First-principles data

formula, space group, case, functional, remark, result, observed
Hg2PCl2, "C2/m, no. 12", -, r2SCAN, -, lattice constant a 8.750 Å; lattice constant b 8.023 Å; lattice constant c 7.697 Å, "b = 7.977 Å (single crystal, single-crystal diffraction, on the paper's own axes)"
CuZr4Sc, "P4/mmm, no. 123", -, vdW-DF3-opt1, -, density of states within about 0.2 eV of the Fermi level 1.230 states/eV per atom, -
Sr3PdSn3Bi2, P-62m, "(10-10) surface, 21.2 Å film", r2SCAN, -, density of states within about 0.2 eV of the Fermi level 0.375 states/eV per atom, -
MgGa3, Pm-3m, "(111) surface, 7.2 Å film", r2SCAN, "doubtful: the k-mesh, or the interpolation on it, may be too coarse", density of states within about 0.2 eV of the Fermi level 0.475 states/eV per atom, -
(100)-oriented Pt2FeZr5 surface, "Pbam, no. 55", 10.7-Å-thick slab, rMS-RPBEl, doubtful: it includes the strain energy of another functional's geometry, surface energy 1.48 J/m2, -
(10-10)-oriented NiSn2F6 surface, "P-3, no. 147", 15.2-Å-thick slab, r²SCAN+rVV10, -, largest spin moment on one atom 1.758 μB, -
InSb2Te4, "R-3m, no. 166", "freestanding sheet, 1-layer slab", HSE03, -, calculated band gap 0.00 eV, -
(110)-oriented thortveitite-type cobalt pyroarsenate surface, -, 9.9-Å-thick slab, HSE06, -, largest spin moment on one atom 2.731 μB, -
TlLiKSb, "R3m, no. 160", -, PBEsol, -, volume 31.2 Å³/atom, -
Ga10Ru4CaSr, "C2/m, no. 12", -, r2SCAN, -, mean distance from Sr to its 20 nearest neighbours 3.529 Å; mean distance from Ca to its 20 nearest neighbours 3.537 Å, -
Ba2Ge6Te7Se, "Cm, no. 8", -, r2SCAN, -, hole mass (harmonic mean over directions) 0.189 m_e, -
Sn2GaFe3, "P6/mmm, no. 191", "neutral antisite Ga on the Sn sublattice (Ga_{Sn}), 36 atoms per supercell, pure elements as reference", r²SCAN+rVV10, doubtful: it includes the strain energy of another functional's geometry, formation energy -0.29 eV, -
In2Ni6C, "P4/mmm, no. 123", "Cl-on-C substitution (Cl_{C}), 1 of 4 replaced", HSE06, -, density of states within about 0.4 eV of the Fermi level 0.416 states/eV per atom, -
HfTa2Rh3Zn6, Cmm2, -, LDA, doubtful: it includes the strain energy of another functional's geometry, formation energy -0.31 eV/atom, -
CuTiHf, -, "(110)-oriented slab, roughly 11 Å in thickness, outermost Cu sites occupied by Au", vdW-DF-cx, -, work function 3.72 eV, -
(100)-oriented ZnAg2SiO4 surface, "I-4, no. 82", 9.9-Å-thick slab, HSE06, -, electron affinity 4.81 eV, -
Bi2SrO6, "P-31m, no. 162", -, r²SCANh, doubtful, calculated widest gap near the Fermi level 2.508 eV, optical gap 1.93 eV (diffuse reflectance)
(010)-oriented AgSr4 surface, "Fdd2, no. 43", 7.5-Å-thick slab, PBEsol, -, mean distance to the nearest neighbour 3.160 Å; distance between the film's outermost nuclei 6.662 Å; shortest distance between two atoms 3.136 Å, -
CoNb8, "I4/mmm, no. 139", -, PET-OMat-S (machine-learned potential), -, shear modulus (Hill average) 33.10 GPa; Young's modulus (Hill average) 93.49 GPa; elastic constant C11 256.0 GPa; elastic constant C12 132.9 GPa; elastic constant C13 144.0 GPa; elastic constant C33 247.7 GPa, -
Au2Ba4AsP, "P2/m, no. 10", "neutral Cu at an interstitial site (Cu_{i}), 32-atom simulation cell", DD-RSH-CAM, "doubtful: the cells may be in different spin or electronic states, so their differences needn't come from the stated change", calculated widest gap near the Fermi level 0.767 eV, -
Pd2Zr, "I4/mmm, no. 139", "neutral Pd vacancy defect (v_{Pd}), 27-atom simulation cell", r2SCAN, -, density of states within about 0.4 eV of the Fermi level 0.521 states/eV per atom, -
hP12-tungsten diboride, -, "Co-on-W substitution (Co_{W}), 1 of 16 replaced", r2SCAN, doubtful, substitution energy 1.30 eV, -
Al2B2PAs3, P1, -, M06-SX, -, calculated band gap 1.24 eV, -
Bi2FeZr6, "P31m, no. 157", "Sb-on-Bi substitution (Sb_{Bi}), 1 of 6 replaced", LDA, doubtful: it includes the strain energy of another functional's geometry, substitution energy -0.81 eV, -
Ni2PdPtFe2, "P4/mmm, no. 123", -, PET-OMat-S (machine-learned potential), without LO-TO splitting, highest zone-center phonon 255 cm-1, -
Al3NiPtRh, "P4mm, no. 99", "neutral Rh vacancy defect (v_{Rh}), 24-atom simulation cell", r2SCAN, -, mean outward shift of the defect site's first shell of neighbours -0.059 Å; largest shift of a host atom 0.061 Å, -
NbSi2C3, "Imm2, no. 44", -, PBEsol, -, elastic Debye temperature 645.9 K, -
CaZn6Ge2, P4/mmm, -, HSE06, -, calculated band gap 0.00 eV, -
Ti4CuAl, P4/mmm, -, vdW-DF, -, density of states within about 0.4 eV of the Fermi level 0.936 states/eV per atom, -
(10-10)-oriented GaHf6P2 surface, "P-62m, no. 189", 18.5-Å-thick slab, r²SCAN+SOC, doubtful: it includes the strain energy of another functional's geometry, surface energy 1.92 J/m2, -
InSc5N6, "Pmmm, no. 47", -, r2SCAN, -, calculated widest gap near the Fermi level 0.842 eV; calculated gap between filled and empty levels 0.842 eV, -
nickel trifluoride, -, "(11-20)-oriented slab, roughly 10 Å in thickness, outermost F sites occupied by Cl", WC, -, ionization potential 5.81 eV, -